compound & space group & system & method & volume [Å³/atom] & experiment \\
\hline
MgSiN2 & P-6m2 & - & r²SCAN+D3(BJ) & 10 & - \\
tetragonal TiCuSrO₄ & I4mm & - & DFT-PBE & 12 & - \\
tetragonal NiW & P4/mmm & +0.8% (001) biaxial strain & DFT-r2SCAN & 13 & - \\
orthorhombic Ni₄Pt₂FeCr & Pmmm & - & PET-OMat-S (machine-learned potential) & 12 & - \\
Ta2Ru2IrCo3 & C2/m & +0.75% biaxial strain in the (001) plane & DFT-PBEsol & 13 & - \\
trigonal GeSi₃ & P3m1 & +1.2% (0001) biaxial strain & Tersoff (force field) & 21 & - \\
rhombohedral Al₂Zr₅C₃ & R3̄m & -1.5% (0001) biaxial strain & SevenNet-l3i5 (machine-learned potential) & 16 & - \\
triclinic tungsten triselenide & P1̄ & - & revTPSS & 23 & - \\
Sn4O5 & I4/m & - & DFT (LDA) & 16 & - \\
hexagonal WSi2 & P6222 & - & WC & 13 & WSi2 (I4/mmm): volume 13.48 Å³/atom (diffraction) \\
trigonal HgCdMgS₃ & P3m1 & - & revPBE & 26 & - \\
tetragonal Pb₂SrBaO₆ & P4/mmm & - & MACE-MPA-0 (machine-learned potential) & 16 & - \\
HfZr2O6 & C2 & -1% uniaxial strain along [001] & PET-OMAD-S (machine-learned potential) & 25 & - \\
tetragonal AlRuLa₂O₆ & I4/m & +1% (001) biaxial strain & SevenNet-0 (machine-learned potential) & 12 & - \\
tetragonal MgSbBiS & P4/nmm & pressurized to 3 GPa & DFT (LDA) & 23 & - \\
L12 MgAg3 & Pm-3m & - & PET-MAD-S 1.6 (machine-learned potential) & 18 & volume 17.34 Å³/atom (diffraction) \\